Q: What does r2SCAN+U give for V2GdK2RbO8 (P-3m1, no. 164) (remark: the magnetic order is undecided)?
A: The largest atomic moment is 6.85 μB, the magnetisation is 0.34 T and the lead of parallel spins over the best other order is 0.0 meV per magnetic atom.

Q: What does DFT (r2SCAN) give for ZrCoGe3 (Pbcm) (remark: the magnetic order is undecided)?
A: The largest atomic moment is 0.54 μB, the magnetisation is 0.00 T, the size of the spin polarisation at Fermi level is 0.00 % and the lead of parallel spins over the best other order is -1 meV per magnetic atom.

Task: estimate the r2SCAN+U result for La2CoPtO6 (P21/c).
Answer: largest atomic moment 2.56 μB, magnetisation 0.00 T and lead of parallel spins over the best other order -3 meV per magnetic atom
When La2CoPtO6 (P21/c) is measured, the ordered moment is 2.8 μB (monoclinic double perovskite, for Co, 12 K, neutron powder diffraction).

Q: What does DFT (PBEsol) give for RhAl7La24O48 (Cm, no. 8) (remark: the magnetic order is undecided)?
A: The largest atomic moment is 0.86 μB, the magnetisation is 0.02 T and the lead of parallel spins over the best other order is 0.0 meV per magnetic atom.

Task: estimate the DFT (r2SCAN) result for Mn4CsS8 (R-3m, no. 166) (remark: the magnetic order is undecided).
Answer: largest atomic moment 3.45 μB, magnetisation 0.17 T, size of the spin polarisation at Fermi level 42 % and lead of parallel spins over the best other order -13 meV per magnetic atom

Q: What does r2SCAN+U give for SrNi2As2O8 (I4_1cd, no. 110)?
A: The largest atomic moment is 1.70 μB, the magnetisation is 0.00 T and the lead of parallel spins over the best other order is -6 meV per magnetic atom.

Task: estimate the DFT (PBEsol) result for InZnFe6N2 (Fm-3m, no. 225).
Answer: largest atomic moment 1.52 μB, magnetisation 1.04 T, size of the spin polarisation at Fermi level 33 % and lead of parallel spins over the best other order 18 meV per magnetic atom

Task: estimate the DFT (r2SCAN) result for Co(H2PO2)Cl·H2O (Pbca, no. 61).
Answer: largest atomic moment 2.57 μB, magnetisation 0.00 T and lead of parallel spins over the best other order -6 meV per magnetic atom